DFT results

Calculations on monoclinic WGeSi in Cm (-1.6% [001] uniaxial strain) with DFT-PBE yield a density of electronic states g(E) within roughly 0.4 eV on either side of the Fermi level of 0.191 states/eV per atom.
Calculations on hexagonal W3NbSe8 in P-6m2 (+1% (0001) biaxial strain) with r2SCAN+rVV10 yield a calculated bandgap energy of 0.0 eV.
Calculations on tetragonal RuSmSi in P4/nmm (+1.6% (001) biaxial strain) with DFT-PBEsol yield a magnetic moment of 2.0 μB/atom. As measured, unstrained RuSmSi (P4/nmm) has a saturation moment per atom of 0.05 μB (magnetization).
Calculations on Heusler ScPd2In in Fm-3m with DFT (LDA) yield a density of electronic states g(E) within roughly 0.2 eV on either side of the Fermi level of 0.483 states/eV per atom and an average electron speed at the Fermi level of 6.418 10⁵ m/s.
Calculations on cubic Mg3CTe in Pm-3m (+1.2% (001) biaxial strain) with DFT-r2SCAN yield a calculated Eg^dir of 1.096 eV.
With DFT-PBE, we obtain for cubic MoNb in Pm-3m (remark: doubtful) an average electron speed at the Fermi level of 8.546 10⁵ m/s.
With DFT-PBE, we obtain for trigonal ordered Mg0.5Zn0.5O in P3m1 (+3% (0001) biaxial strain) a calculated bandgap energy of 1.7 eV. As measured, Mg0.5Zn0.5O (alloy) has a band gap of 4.5 eV (film, metastable solid solution).
Calculations on rhombohedral ordered GaTe0.5S0.5 in R-3m with DFT-PBEsol yield a volume per atom of 21 Å³/atom.
Calculations on β-GaSe in P63/mmc with DFT (LDA) (remark: doubtful) yield an electron effective mass m* of 0.10 m_0. Measurements on it find an electron mass of 1.6 m_e (hexagonal, along c).
Calculations on a sheet of InGaSe2 (-1.5% biaxial strain in its plane) with rev-vdW-DF2 yield a hole effective mass mh* harmonically averaged over directions of 0.321 m_0.
With DFT-HSE06, we obtain for hexagonal YSb in P63/mmc a calculated bandgap energy of 0.0 eV.
With DFT-PBE, we obtain for Ni7Al2Ga2 in P-6m2 a volume per atom of 12 Å³/atom.
With DFT-PBEsol, we obtain for LuSi2NbO8 in I-4m2 a unit-cell parameter a of 6.592 angstrom, a lattice parameter c of 5.926 angstrom, a calculated density of 5.829 g/cm³, a mean nearest-neighbour (NN) spacing of 1.714 angstrom, a shortest O nearest-neighbour distance of 1.628 angstrom and a longest O bond length in the first coordination shell of 1.640 angstrom.
Calculations on hexagonal Co3Hf3Ge2Si in P-6 (with the lattice vectors of Ti3Co3Ge2Si) with DFT-PBEsol yield a density of states at the Fermi level of 0.679 states/eV per atom.
With DFT-PBE, we obtain for cubic Pb2MgTeO6 a volume per atom of 13 Å³/atom. As measured, Pb2MgTeO6 (Fm-3m) has a volume of 12.79 Å³/atom (diffraction).
With PBE+U, we obtain for hexagonal MnSrSi3O9 in P-6c2 an E_form of -3.0 eV/atom.